First-principles data

Q: What does r2SCAN meta-GGA give for Nb2Cr2CN [P4mm] (-2.25% biaxial strain in the (001) plane)?
A: The ε_zz (z normal to the (001) plane) is 1.416 %.

Q: What does DFT-LDA give for silver selenide (Ag2Se) [I4/mmm, tetragonal]?
A: The atomic volume is 20.0 A^3/atom.
As measured, Ag2Se (P212121) has a volume of 19.86 Å³/atom (290 K, diffraction).

Q: What does GGA-PBE give for indium aluminum oxide (InAlO3) [P63/mmc, hexagonal] (at 9 gigapascals)?
A: The static ε_r is 9.8.

Task: estimate the r2SCAN meta-GGA result for Ge3Si [P21/m, monoclinic].
Answer: a-axis lattice constant 6.530 Å, length of lattice vector b 3.950 Å, c-axis lattice parameter 6.842 Å, ρ 4.630 g/cm^3, mean distance to the closest neighbouring atom 2.412 Å and lattice parameter β (conventional cell) 90.02 deg

Task: estimate the B3LYP result for Ge2Si3 [R3m].
Answer: calculated E_g^dir 2.081 eV

Q: What does HSE06+D3(BJ) give for Mg4SeTe3 [P3m1]?
A: The calculated E_g^dir is 2.854 eV.

Task: estimate the r2SCAN meta-GGA result for CaCr3V4O12 [P-1].
Answer: largest local spin magnetic moment μ_spin 3.570 μ_B

Task: estimate the GGA-PBE result for CoCu intermetallic [P4/mmm, tetragonal].
Answer: net magnetization 0.83 μB per atom

Q: What does GGA-PBEsol give for a two-dimensional crystal of Re2S3Se (remark: doubtful)?
A: The vacuum work function is 4.32 eV.

Q: What does GGA-PBEsol give for hafnium tin oxide (HfSnO4) [P-4m2, tetragonal]?
A: The E_form is -2.64 eV atom⁻¹.

Task: estimate the WC result for AgGaSeS [I212121, orthorhombic].
Answer: average electron effective mass 0.09 m_0

Task: estimate the GGA-PBEsol result for HfGeO4 [Cmmm, orthorhombic] ((010) in-plane biaxial strain of -2.4%, no out-of-plane cell relaxation).
Answer: mean distance to the closest neighbouring atom 1.893 Å, shortest center-to-vertex distance in the Ge coordination polyhedron 1.832 Å and longest Ge bond length in the first coordination shell 1.931 Å

Q: What does GFN1-xTB (tight binding) give for indium arsenide (InAs) (+2% axial strain in the [001] direction)?
A: The ΔE vs. the undeformed cell is 0.886 meV per atom and the uniaxial stress σ (positive in tension) is 0.551 GPa.

Q: What does GGA-PBEsol give for SnSi2N4 [P21/m]?
A: The atomic volume is 12.3 A^3/atom.

Task: estimate the GGA-PBE result for tetragonal CaTiO3 perovskite (+2% equibiaxial strain in (001)).
Answer: a-axis lattice constant 5.518 Å, c-axis lattice parameter 7.736 Å, ρ 3.834 g/cm^3, mean distance to the closest neighbouring atom 2.065 Å, shortest center-to-vertex distance in the Ca coordination polyhedron 2.461 Å and longest Ca bond length in the first coordination shell 2.759 Å
As measured, unstrained CaTiO3 (perovskite, Pnma) has a density of 4.0439 g/cm³ (X-ray). As measured, unstrained CaTiO3 (tetragonal, I4/mcm) has a = 5.498, c = 7.783 Å (high-temperature phase, between 1498 and 1634 K).

Q: What does PBE+D4 give for gallium antimonide (GaSb) (+1.6% equibiaxial strain in (110))?
A: The ΔE vs. the undeformed cell is 5.505 meV per atom and the average in-plane stress (tensile positive) is 1.625 GPa.

Q: What does DFT-LDA give for SrSiS2F2 [Pmn21, orthorhombic]?
A: The average electron effective mass is 0.51 m_0.

Task: estimate the GGA-PBE result for MoSn2 intermetallic [I4/mmm, tetragonal].
Answer: E_form 0.13 eV atom⁻¹

Task: estimate the HSE06@PBE result for MgHgS2 [R3m].
Answer: calculated E_g^dir 1.710 eV

Task: estimate the GGA-PBE result for Zn2SeTe [P3m1, trigonal] (+0.75% equibiaxial strain in (11-20)).
Answer: ε_zz (z normal to the (11-20) plane) -0.541 %

Q: What does GLLB-SC give for Hf3SnS8 [P-3m1] (+3% biaxial strain in the (0001) plane)?
A: The average electron effective mass is 0.67 m_0.

Q: What does HSE06 hybrid DFT give for normal spinel MgIn2S4?
A: The calculated bandgap is 2.79 eV.

Q: What does PW91+U give for Ge2TiSnO6 [I4mm] (at 6 GPa)?
A: The atomic volume is 12.8 A^3/atom.

Q: What does TPSS give for In2AlSb3 [C2221]?
A: The calculated bandgap is 0.39 eV.